t-hafnium oxide, (001) biaxial strain, ε = -2% / PBEsol / volume per atom: 10.5 Å3/atom; vs experimental value: unstrained HfO2 (P21/c): volume = 11.53 Å³/atom (diffraction)
NbP (niobium phosphide) (I41md) / LAK / volume per atom: 16.5 Å3/atom